Computed values

Crystal  Space group  Case  Functional  Remark  Result  measured
FeGa2Al6  P-62m  (10-10) surface, 6.1 Å film  r2SCAN meta-GGA  -  net spin moment 0.17 μB/atom  -
trigonal TiSnPt2Se8  P3m1, #156  neutral selenium monovacancy (site 1 of 8), 36-atom cell, from the pure elements  rVV10  -  E_f 1.84 eV  -
BaHOI  Pnma  Rb substituting for Ba, 1 in 8  PET-OMat-S (machine-learned potential)  doubtful: the cell isn't fully relaxed  substitution energy 2.75 eV  -
orthorhombic La2Cu3Ge  Fmmm, #69  neutral antisite germanium on the copper sublattice (site 2 of 2), 36-atom cell  rev-vdW-DF2  -  density of electronic states g(E) within roughly 0.4 eV on either side of the Fermi level 0.679 states/eV per atom  -
Sr2InAu3Sn4  P-4m2  -  r²SCAN+SOC  -  density of electronic states g(E) within roughly 0.4 eV on either side of the Fermi level 0.262 states/eV per atom  -
tetragonal Ti5Ru4Rh(110) surface  P4/mmm, #123  8.6 Å film  r²SCAN+SOC  -  density of electronic states g(E) within roughly 0.2 eV on either side of the Fermi level 0.653 states/eV per atom  -
rhombohedral Cs4ZnAs2  R-3m, #166  neutral cesium monovacancy (4-fold site), 28-atom cell, from the pure elements  rMS-RPBEl  doubtful: it includes the strain energy of another functional's geometry  E_f 1.26 eV  -
orthorhombic FeCoNi(001) surface  Pnma, #62  7.4 Å film  r2SCAN meta-GGA  -  density of electronic states g(E) within roughly 0.2 eV on either side of the Fermi level 0.643 states/eV per atom; near-EF spin polarization -37.89 %; largest atomic spin magnetic moment 3.188 Bohr magnetons  -
tetragonal HfZrNb2Sn2(100) surface  I4mm, #107  6.0 Å film  BLYP  -  density of electronic states g(E) within roughly 0.2 eV on either side of the Fermi level 1.300 states/eV per atom  -
orthorhombic Y2ScAu(100) surface  Imm2, #44  7.1 Å film  HSE06 hybrid DFT  -  computed VBM–CBM gap 0.00 eV  -
hexagonal PuH3  P6_3/mmc, #194  yttrium substituting for plutonium, 1 in 6  MACE-MPA-0 (machine-learned potential)  not the ground state  substitution energy -0.75 eV  -
Mg3AgZn8  P3m1  neutral Zn vacancy (site 2 of 4), 36-atom cell, from the pure elements  DFT (PBEsol)  -  E_f 0.52 eV  -
orthorhombic Ba2In  Pnma, #62  -  vdW-DF-cx  -  computed VBM–CBM gap 0.00 eV  -
Fe2Co3Ir7  Cmmm  -  optB88-vdW  -  computed VBM–CBM gap 0.00 eV  -
orthorhombic Ta2NbAsP2  Amm2, #38  -  OFR2  doubtful: it includes the strain energy of another functional's geometry  formation enthalpy -0.87 eV atom⁻¹  -
YB6  Pm-3m  (110) surface, 11.5 Å film  r2SCAN meta-GGA  -  average nearest-neighbor distance 1.833 Å; distance between the top and bottom atomic planes of the slab 10.41 Å; shortest interatomic distance 1.628 Å  -
orthorhombic CaSeO4  Cmce, #64  nitrogen substituting for oxygen (site 1 of 3), 1 in 16  DFT (PBEsol)  -  net spin magnetic moment per cell 1 Bohr magnetons; largest atomic spin magnetic moment 0.584 Bohr magnetons  -
tetragonal InGa4As2Sb3(100) surface  I-4m2, #119  4.3 Å film  HSE06 hybrid DFT  -  computed VBM–CBM gap 1.14 eV  -
Sc2PAs  R-3m  -  HSE06 hybrid DFT  -  density of electronic states g(E) within roughly 0.4 eV on either side of the Fermi level 0.090 states/eV per atom  -
orthorhombic FeSn2  Fmmm, #69  -  DFT (PBEsol)  -  density of electronic states g(E) within roughly 0.4 eV on either side of the Fermi level 0.541 states/eV per atom; largest atomic spin magnetic moment 1.687 Bohr magnetons  FeSn2 (tetragonal, I4/mcm): ordered moment 1.6 μB (for Fe, neutron diffraction)
orthorhombic PtZn3  Pmmn, #59  gold substituting for platinum, 1 in 8  N12  doubtful: it includes the strain energy of another functional's geometry  substitution energy 0.99 eV  -
hexagonal MnSe(10-10) surface  P6_3mc, #186  3.6 Å film  r2SCAN meta-GGA  not the ground state  computed VBM–CBM gap 1.10 eV  MnSe (P63mc): band gap 3.5 eV (nanostructure, optical gap)
monoclinic Au4Ag2Cd3  C2/m, #12  -  PET-OMAD-S (machine-learned potential)  -  formation enthalpy -0.14 eV atom⁻¹  -
tetragonal Ag2MnSnS4  I-42m, #121  lead substituting for silver, 1 in 8  MACE-MPA-0+D3(BJ) (machine-learned potential)  -  substitution energy 0.04 eV  -